DFT results

Crystal & Space group & Case & Method & Remark & Result & experiment \\
\hline
TiSn2S4Se2 & P3m1 & neutral Se vacancy (next to 3 Ti), 36-atom cell & rev-vdW-DF2 & doubtful: the moment doesn't fit the electron count, so bands are partly filled on this k-mesh & total magnetic moment per cell 1.869 μB; highest spin magnetic moment among all atomic sites 0.496 μB & - \\
GeSc2Se2Te2 & Imm2 & (010) face, film 8.6 angstroms in thickness & GGA-PBEsol & - & CBM depth below vacuum 4.24 eV & - \\
ordered Zr0.5Ti0.5S2 & Pmmn & Bi_Ti, substituted fraction x = 1/4 & optB86b-vdW & doubtful & total magnetic moment per cell 0.004 μB; highest spin magnetic moment among all atomic sites 0.001 μB & - \\
Si3N4 & - & (0001) film, about 7 Å thick, with Sb for the outermost N & HSE06@PBE & - & computed band gap 2.25 eV & - \\
Mg3Cu5 & Amm2 & (010) surface, 17.9 Å film & GGA-PBEsol & - & average nearest-neighbor distance 2.543 Å; film thickness (nucleus to nucleus) 16.91 Å; minimum interatomic distance 2.441 Å & - \\
Al3Ga2PSb4 & Cm & neutral Sb_Al (next to 3 P and 1 Sb), supercell size: 30 atoms, reference: pure elements & PET-OMat-S (machine-learned potential) & - & formation energy 1.06 eV & - \\
IrMn3 & P63/mmc & - & PET-MAD-S 1.6 (machine-learned potential) & - & volume 11.5 Å³ per atom & - \\
TaCo2 & R-3m & neutral Ta-on-Co antisite (site 1 of 2), under +1% of biaxial strain in the (111) plane, 24-atom cell, Co-rich & r2SCAN meta-GGA & - & formation energy 1.97 eV & - \\
NiFeMn & P3m1 & (11-20) face, film 6.1 angstroms in thickness & GGA-PBE & doubtful & work function Φ 4.44 eV & - \\
rock salt sodium fluoride & Fm-3m & - & PET-OMat-S (machine-learned potential) & - & volume 12.9 Å³ per atom & volume = 12.44 Å³/atom (303 K, diffraction) \\
Al2In2P3As & Pm & Si_As, substituted fraction x = 1/4 & GGA-PBEsol & - & computed largest energy gap near the Fermi level 0.645 eV; computed E_gap (HOMO-LUMO) 0.000 eV & - \\
cubic cesium hexafluoroaluminate & - & (110) face, film 9.8 angstroms in thickness & r²SCAN+rVV10 & - & ionisation energy 7.01 eV & - \\
Cd2PCl & P3m1 & (11-20) face, film 4.3 angstroms in thickness & HSE06 hybrid DFT & - & computed band gap 2.81 eV & - \\
AlGaInSb3 & Imm2 & (010) face, film 6.7 angstroms in thickness & DFT-LDA & doubtful: it includes the strain energy of another functional's geometry & surface formation energy 0.66 J/m^2 & - \\
ordered Mg0.5Zn0.5O & - & (001)-oriented film, around 9 Å thick, {100} surface in the parent cubic setting, substitutional Sn on the outermost Zn sites & GGA-PBE & - & average nearest-neighbor distance 2.115 Å; thickness excluding van der Waals radii 8.594 Å; distance from a substituted site to the nearest host atom in the film 2.318 Å & - \\
Mg3SeTe2 & Imm2 & - & HSE06 hybrid DFT & - & computed largest energy gap near the Fermi level 3.032 eV; computed E_gap (HOMO-LUMO) 3.032 eV & - \\
zircon-type hafnium silicate & - & - & DFT-LDA & - & cell parameter a 6.524 Å; cell length c 5.922 Å; density 7.130 g/cm^3; average nearest-neighbor distance 1.698 Å; minimum interatomic distance 1.619 Å & a = 6.572, c = 5.963 Å (hafnon (zircon type), synthetic), density = 6.97 g/cm³ (hafnon, calculated from X-ray cell, synthetic) \\
half-Heusler yttrium platinum antimonide & - & - & GGA-PBE & doubtful: the gap is so narrow that the bands may be crossed or inverted & computed band gap 0.09 eV & band gap = 0.16 eV (high-temperature resistivity) \\
W3TaSi8 & P4/mmm & neutral C_i, cell size N_atoms = 24 & LAK & - & D(E) averaged from about 0.4 eV below to about 0.4 eV above EF 0.230 states/eV per atom & - \\
AgSb2AlSe5 & P3m1 & two-dimensional crystal, 2-layer-thick film & r²SCAN+rVV10 & doubtful & work function Φ 3.89 eV & - \\
RbCs5Cl6 & P-3m1 & (10-10) face, film 12.6 angstroms in thickness & HSE06@PBE & - & ionisation energy 6.38 eV & - \\
ordered Ga0.25Al0.75As & Pm & neutral Vac_As (site 7 of 8), supercell size: 32 atoms, reference: pure elements & SevenNet-0 (machine-learned potential) & - & formation energy 3.47 eV & - \\
α-cristobalite GeO2 & P41212 & (001) surface, 9.1 Å film & GGA-PBE & - & average nearest-neighbor distance 1.751 Å; film thickness (nucleus to nucleus) 8.717 Å; minimum interatomic distance 1.661 Å & - \\
Sb2Te3 (antimony telluride) & - & Br_Te (6-fold site) in a sheet, 16.7% Br-doped & PW91 & - & computed E_gap (HOMO-LUMO) 0.000 eV & - \\